{"compound": "orthorhombic Zr2SiGe", "space_group": "Pmmm, No. 47", "system": "keeping the Ti2SiGe lattice", "method": "PET-MAD-S 1.6 (machine-learned potential)", "remark": "without LO-TO splitting", "top zone-centre optical mode [cm-1]": 434}
{"compound": "K3TaO8", "space_group": "I-42m", "system": "-1.6% biaxial strain in the (001) plane", "lab value": "unstrained K3TaO8 (K3CrO8 type, I-42m): a = 6.79, c = 7.9 Å", "method": "DFT-r2SCAN", "unit-cell parameter a [Å]": 6.702, "lattice parameter c [Å]": 7.851, "density ρ [g cm⁻³]": 4.014, "average distance from each atom to its closest neighbor [Å]": 1.834, "shortest center-to-vertex distance in the Ta coordination polyhedron [Å]": 2.003, "distance from Ta to its farthest first-shell neighbor [Å]": 2.055}
{"compound": "monoclinic TiTaGeSi3", "space_group": "C2, No. 5", "method": "DFT-PBEsol", "remark": "doubtful: it includes the strain energy of another functional's geometry", "formation energy per atom [eV atom⁻¹]": -0.55}
{"compound": "cubic MnNiGeSn", "space_group": "F-43m, No. 216", "method": "PET-OMat-S (machine-learned potential)", "elastic constant C11 [GPa]": 53.91, "elastic constant C12 [GPa]": 94.39, "elastic constant C44 [GPa]": -12.71}
{"compound": "tetragonal Ge3Si", "space_group": "P-4m2, No. 115", "system": "[100]–[001] shear strain: +4.5%", "method": "vdW-DF", "frequency of the lowest Γ-point optical mode (negative values denote imaginary frequencies) [cm-1]": 84.43}
{"compound": "Hf2Zr3C5", "space_group": "R-3m", "method": "PET-OMat-S (machine-learned potential)", "cell volume per atom [Å³/atom]": 12.8}
{"compound": "Sn2AsPCl2", "system": "2D slab", "method": "DFT-r2SCAN", "unit-cell parameter a [Å]": 4.014, "unit-cell edge length b [Å]": 6.946, "average distance from each atom to its closest neighbor [Å]": 2.406, "thickness between the outermost atoms [Å]": 3.528}
{"compound": "MoO2Br2", "system": "sheet, +0.5% biaxial strain in its plane", "method": "DFT-PBE", "total energy per atom referenced to zero strain [meV/atom]": 0.150, "mean in-plane 2D stress (positive = tensile) [N/m]": 0.263}
{"compound": "Y2Sc2InN5", "space_group": "R3m", "method": "DFT-PBEsol", "conduction-band effective mass [m₀]": 0.34}
{"compound": "tetragonal Pb2HfTiO6", "space_group": "I4mm, No. 107", "system": "under 7.5 GPa", "method": "DFT-PBEsol", "remark": "without LO-TO splitting", "top zone-centre optical mode [cm-1]": 859}
{"compound": "trigonal AlBP2", "space_group": "P-3m1, No. 164", "system": "under 6 GPa", "method": "PBE+D3(BJ)", "volume change [%]": -10.45}
{"compound": "zircon-type LaPO4", "lab value": "LaPO4 (P21/c): volume 12.79 Å³/atom (diffraction)", "method": "DFT-PBEsol", "cell volume per atom [Å³/atom]": 13.6}